compound & symmetry & case & functional & remark & result & measured \\
\hline
tin(IV) oxide & P3221, #154 & - & r2SCAN & - & volume per atom 16.7 A^3/atom & SnO2 (P42/mnm): volume 11.92 Å³/atom (diffraction) \\
Ni2YbSiGe & I4mm, #107 & - & PBEsol & - & DOS near EF (about ±0.2 eV) 1.054 states/eV per atom & - \\
O3-NaScO2 & R-3m & - & MACE-MPA-0 (machine-learned potential) & without LO-TO splitting & highest Γ-point phonon frequency 508 cm^-1 & - \\
Ga2S2Te & I41md, #109 & at 4 GPa & PBE+D3 & - & volume per atom 23.2 A^3/atom & - \\